First-principles data

DFT (LDA) gives MgZnO₂ (P3̄m1, No. 164) (+2.4% uniaxial strain along [11-20], other dimensions held) a calculated lowest direct bandgap of 1.703 eV. Experiment gives MgZnO2 (alloy, P63mc) a band gap of 4.5 eV (film).
DFT-PBE gives Cd₂BiTaO₆ (R3̄, No. 148) (-1% biaxial strain in the (0001) plane) an out-of-plane strain ε⊥ for the (0001) orientation of 1.042 %.
DFT-PBE predicts that cubic BaZrO3 (Pm-3m) has an a of 4.228 Å, a calculated density of 6.075 g/cm3, an avg. NN distance rNN of 2.289 Å, a minimum first-shell coordination distance d_min of Zr of 2.114 Å and a largest Zr–ligand distance in the first coordination shell of 2.114 Å. Experiment gives BaZrO3 (Pm-3m) a = 4.19 Å and a density of 6.26 g/cm³ (cubic, theoretical (X-ray) density).
DFT-PBE gives coloradoite (HgTe) (remark: doubtful) a longitudinal acoustic velocity (polycrystalline average) of 2.628 km s⁻¹, a shear sound speed (polycrystalline) of 1.310 km s⁻¹ and an elastic Debye temperature θD of 131.5 K. In experiments on it, the longitudinal speed of sound is 2.76 km/s (298 K) and the Debye temperature is 141 K (sphalerite).
DFT-PBEsol predicts that a sheet of Cr₃Se₄ has a net magnetization of 1.4 μ_B/atom.
DFT-PBE gives MgZn3O4 (I-42m) (-1.5% biaxial strain in the (001) plane) (remark: doubtful) a static k value of 9.
DFT-PBEsol gives MoV₃Se₈ (C2/m, No. 12) (-1.6% biaxial strain in the (001) plane) an average DOS within approximately ±0.4 eV of the Fermi level of 0.612 states/eV per atom, a spin polarisation in the vicinity of the Fermi level of 0.73 %, a maximum local spin moment of 1.046 μB, a ΔE vs. the undeformed cell of 5.790 meV/atom and an avg. in-plane stress (+ = tension) of -3.105 GPa.
MACE-MPA-0 (machine-learned potential) gives Cs2ZnSeSO6 (R-3m) (R-3m order with 0% unlike pairs) a formation enthalpy of -1.5 eV atom⁻¹.
rev-vdW-DF2 predicts that In₃GaSe₄ (P3m1, No. 156) (+0.5% biaxial strain in the (0001) plane) has an out-of-plane strain ε⊥ for the (0001) orientation of -0.334 %.
DFT-PBE gives YbScSi₂ (Amm2, No. 38) (+1.5% biaxial strain in the (100) plane) an avg. in-plane stress (+ = tension) of 2.237 GPa.
DFT-PBEsol gives In3GaAl2P6 (P3m1) an a of 4.005 Å, a c lattice constant of 19.70 Å, a calculated density of 3.968 g/cm3, an avg. NN distance rNN of 2.425 Å, a minimum first-shell coordination distance d_min of Al of 2.354 Å and a largest Al–ligand distance in the first coordination shell of 2.423 Å.
DFT (LDA) gives MgZn₂O₃ (Cm, No. 8) (+1% biaxial strain in the (001) plane) an electron band mass of 0.22 m_e.